Formula & Space group & Case & Theory & Remark & Theoretical minimum direct band gap [eV] & experimental value \\
\hline
half-Heusler ScAuSn & - & +3% uniaxial strain along [001], other dimensions held & HSE06 & - & 1.595 & - \\
Hg₂HfSe₄ & I4̄ & - & HSEsol & - & 2.273 & - \\
ScGaN2 & P3m1 & +4.5% biaxial strain in the (11-20) plane, other dimensions held & HSEsol & - & 2.775 & - \\
h-BN & P63/mmc & -1.6% uniaxial strain along [1-100] & HSE06@PBE & doubtful: the k-points may have missed a band edge, or a crossing of bands & 4.857 & BN (hexagonal (layered), P63/mmc): smallest direct gap 6.42 eV (film, 300 K, photocurrent excitation spectroscopy) \\